| Compound | Symmetry | Case | lab value | Theory | Result |
|---|---|---|---|---|---|
| silver phosphate | I-42m | - | - | r²SCANh | calculated Eg (direct) 1.963 eV |
| Na3LuCl6 | R-3 | - | - | HSE06 | calculated Eg (direct) 6.873 eV |
| ordered Sc2Te0.5Se2.5 | C2 | [100] axis strained uniaxially by +3.6% | - | HSE06 | calculated Eg (direct) 1.860 eV; reciprocal of the direction-averaged inverse hole effective mass 0.353 m_0; energy difference ΔE with respect to the unstrained lattice 7.150 meV/atom; σ (uniaxial, tension positive) 2.568 GPa |
| diphosphorus trisulfide | Pnma | - | - | GLLB-SC | calculated Eg (direct) 1.587 eV |
| CdHgZn4Se6 | P3m1 | - | - | HSE06 | calculated Eg (direct) 1.163 eV |
| sulfur | C2/c | - | - | HSE06+D3 | calculated Eg (direct) 3.418 eV; reciprocal of the direction-averaged inverse hole effective mass 2.240 m_0 |
| In4B3P7 | Imm2 | - | - | r²SCAN+rVV10 | calculated Eg (direct) 0.630 eV |
| SrPtBr6 | R-3 | keeping the SrNiBr6 lattice | - | HSE06 | calculated Eg (direct) 2.543 eV; G_Hill 10.73 GPa; Young's modulus E in the Hill approximation 28.64 GPa; C11 43.48 GPa; C12 19.08 GPa; C13 21.71 GPa |
| wurtzite magnesium selenide | - | [1-100] axis strained uniaxially by -2.25% | unstrained MgSe (zincblende, F-43m): band gap = 4.0 eV | GW (G0W0@PBE) | calculated Eg (direct) 4.176 eV |
| Cd6SSeTe4 | P3m1 | - | - | HSE06 | calculated Eg (direct) 1.079 eV |
| USbAsO6 | - | sheet | - | HISS | calculated Eg (direct) 4.644 eV |
| germanium diselenide | P41212 | under +1.5% shear between [100] and [001] | unstrained GeSe2 (P21/c): band gap = 2.74 eV (at an unstated temperature) | HSE06 | calculated Eg (direct) 2.459 eV; median of the energy distribution of optical transitions 5.499 eV |
| Y2ScNbO7 | Cmcm | - | - | r2SCAN | calculated Eg (direct) 3.372 eV |
| ordered Ge3Sn0.5Si1.5C3 | Pm | (001) biaxial strain, ε = +2% | - | r²SCAN0 | calculated Eg (direct) 1.499 eV |
| CuHg2AlSe4 | I-42m | - | - | HSE06 | calculated Eg (direct) 0.848 eV |
| Ba4Zn2PNAs2 | Pm | -1.5% biaxial strain in the (001) plane, other dimensions held | - | r²SCAN50 | calculated Eg (direct) 3.291 eV |